{"compound": "ZnSc2S4", "space_group": "Fd-3m", "method": "B3LYP", "calculated least direct gap [eV]": 2.01, "density [g/cm³]": 3.13, "experiment": "band gap = 2.07 eV (powder, diffuse reflectance)"}
{"compound": "LiTl4Cl5", "space_group": "P4/m", "method": "HSE06", "calculated least direct gap [eV]": 3.43}
{"compound": "BaBiO2Cl", "space_group": "P-4m2", "method": "HSE06", "calculated least direct gap [eV]": 4.27, "experiment": "BaBiO2Cl (Cmcm): band gap = 3.71 eV (powder, UV-vis diffuse reflectance)"}
{"compound": "NaHgO", "space_group": "I4/mmm", "method": "HSE06", "calculated least direct gap [eV]": 1.75}
{"compound": "Cs2GeSi", "space_group": "C2/c", "method": "HSE06", "calculated least direct gap [eV]": 1.96}
{"compound": "Cs5Sc2Ga3S10", "space_group": "C2/c", "method": "HSE06", "calculated least direct gap [eV]": 3.98, "density [g/cm³]": 3.16}
{"compound": "TlIO3 (thallium iodate)", "space_group": "R3m", "method": "HSE06", "calculated least direct gap [eV]": 4.08, "density [g/cm³]": 6.46, "energy above competing phases [meV/atom]": -11, "experiment": "density = 6.8 g/cm³ (trigonal)"}
{"compound": "Cu2Fe2TeS3", "space_group": "C2", "method": "r²SCAN", "calculated least direct gap [eV]": 0.53}